Simulation summary

Calculations on SrAlGeH (P3m1, No. 156) with revPBE yield a volume of 20.4 Å³ per atom. Calculations on beta-brass (CuZn) (Pm-3m) with PBEsol yield a volume of 12.3 Å³ per atom. As measured, it has a volume of 12.77 Å³/atom (diffraction). With PBE, we obtain for AuPd2In intermetallic (P-3m1, No. 164) a volume of 17.7 Å³ per atom. Calculations on α-YC2 (uniaxial strain ∥ [001]: -3%) with PBEsol yield a volume of 13.1 Å³ per atom. Experiment gives unstrained YC2 (I4/mmm) a volume of 13.95 Å³/atom (diffraction). Calculations on lanthanum silver antimonide (LaAgSb2) (P4/nmm, No. 129) (at p = 8 GPa) with PBEsol yield a volume of 23.2 Å³ per atom. With PBEsol, we obtain for tantalum titanium carbide (TaTiC2) (P4/mmm, No. 123) a volume of 10.5 Å³ per atom. Calculations on C15 ZrV2 (Fd-3m, No. 227) with PBE yield a volume of 16.6 Å³ per atom. Experiment gives it a volume of 17.15 Å³/atom (diffraction). With PBEsol, we obtain for hexagonal NiSe a volume of 14.7 Å³ per atom. As measured, it has a volume of 15.55 Å³/atom (diffraction). Calculations on ordered Mg0.5Zn0.5Te (P3m1, No. 156) with PET-OMat-S (machine-learned potential) yield a volume of 32.1 Å³ per atom. With LDA, we obtain for magnesium lead selenide (MgPb3Se4) (Pm-3m, No. 221) a volume of 26.0 Å³ per atom. With PBE, we obtain for antifluorite Rb2O (Fm-3m, No. 225) a volume of 27.1 Å³ per atom. Experiment gives it a volume of 25.52 Å³/atom (diffraction). Calculations on niobium zirconium carbide (Nb2ZrC) (P6_3/mmc, No. 194) with PBE yield a volume of 16.4 Å³ per atom.